In experiments on MgS (Fm-3m), the formation enthalpy is -347.5 kJ/mol. Calculations on rock-salt magnesium monosulfide with PBEsol yield a formation energy per atom of -1.49 eV per atom.
In experiments on Li2O (Fm-3m), the highest zone-centre phonon is 520 cm⁻¹ (antifluorite, powder, Raman spectroscopy). With PBE, we obtain for dilithium oxide (Fm-3m, #225) (remark: without LO-TO splitting) a highest phonon wavenumber at q = 0 (without LO–TO splitting) of 519 cm-1.
In the lab, PtGa2 (Fm-3m) at ambient pressure shows a volume of 17.21 Å³/atom (diffraction). With PBEsol, we obtain for fluorite-type PtGa2 (Fm-3m) (at 2 GPa) an average volume per atom of 17.1 Å^3/atom.
As measured, unstrained Na (Im-3m) has a volume of 37.98 Å³/atom (78 K, diffraction). With EAM (force field), we obtain for body-centered cubic elemental sodium (biaxial ε_∥ = +0.5%, (110) plane) an average volume per atom of 39.8 Å^3/atom.